Simulation summary

- Th₂Pd [I4/mcm, #140]: r2SCAN+rVV10 calculated density 12.06 g/cc, signed distance to the hull of all other phases (positive above) -6 meV per atom, cohesive energy 6.22 eV atom⁻¹, DOS at EF 0.98 per eV per atom
- MgHgZn₂S₄ [I4̄2m, #121]: HSE06 calculated smallest valence-to-conduction band separation at the same k-point 2.69 eV, calculated SOC-corrected band gap 2.67 eV
- Sr3MgSi2O8 [C2/c]: r2SCAN+rVV10 elongation ratio of the Wulff shape 1.1, Wulff shape flatness 1.08, Wulff area fraction of the main facet family 26 %, area-weighted mean surface energy from the Wulff construction 1.40 J m⁻², formation energy ΔEf for a 5 nm crystallite -3.178 eV atom⁻¹, sphericity Ψ of the equilibrium particle shape 0.938
- double perovskite LiLa₂RuO₆: r2SCAN+U bulk modulus B 105 GPa
- Bi₂Se₂S [Pnma, #62]: r2SCAN+rVV10 elastic shear modulus 15 GPa, tensile modulus 40 GPa
- Ni₃PdSi₄ [P2₁/m, #11]: r²SCAN E_f -0.5 eV atom⁻¹
- Er₅P₄Se [R3̄m, #166]: r²SCAN (remark: 4f moments left out) net magnetic moment μ 0.0 μB per atom
- Sc₂NiSi₃ [P2₁/m, #11]: r²SCAN E_f -0.7 eV atom⁻¹
- La2Ni2In [P4/mbm]: r2SCAN+rVV10 γ (most stable face and termination) 0.84 J m⁻², work function of the most stable termination of the lowest-energy surface 2.88 eV
- La₃BiO(221) [Pm3̄m, #221]: r2SCAN+rVV10 surface formation energy 1.0 J m⁻²
- Cs₂SiSe₄ [C2/m, #12]: r²SCAN bulk modulus B 13 GPa
- yttrium scandium gallium garnet (Y₃Sc₂Ga₃O₁₂), (100)-oriented surface: r²SCAN surface formation energy 1.6 J m⁻²
- spinel MgSc₂Se₄: r²SCAN calculated density 4.09 g/cc, signed distance to the hull of all other phases (positive above) -6 meV per atom, cohesive energy 4.67 eV atom⁻¹
- BaAuAs [P6₃/mmc, #194]: r²SCAN E_f -1.1 eV atom⁻¹
- SrTm₂O₄ [Pnma, #62]: r²SCAN (remark: 4f moments left out) net magnetic moment μ 0.0 μB per atom
- Pd₂SnSb [P6̄m2, #187]: r2SCAN+rVV10 atomic volume 20 Å³ per atom
- RbErTe₂ [R3̄m, #166]: r2SCAN+rVV10 (remark: 4f levels left out) calculated smallest valence-to-conduction band separation at the same k-point 2.51 eV
- Cu2Cd3P10 [R3m], (0001) surface: r2SCAN+rVV10 (remark: may be polar) surface formation energy 0.8 J m⁻²
- Pt2Te3 [R-3m]: r2SCAN+rVV10 calculated band-gap energy 0.0 eV
- MgHgZn2Se4 [I-42m]: r2SCAN, of the electrons alone, at long wavelengths real part of the refractive index 2.549, birefringence δ 0.012
- chrysoberyl (BeAl₂O₄): HSE06 calculated smallest valence-to-conduction band separation at the same k-point 8.33 eV; vs observed: band gap 9.0 eV (single crystal, 300 K, estimate from VUV reflection and luminescence excitation spectra)
- Ca₂InN [Cmcm, #63]: r²SCAN bulk modulus B 48 GPa
- NaNb₃O₈ [P2₁/c, #14]: r²SCAN atomic volume 12 Å³ per atom; vs observed: NaNb3O8 (Pmmn): volume 14.05 Å³/atom (diffraction)
- CsGaS₃(100) [P2₁/c, #14]: r²SCAN surface formation energy 0.1 J m⁻²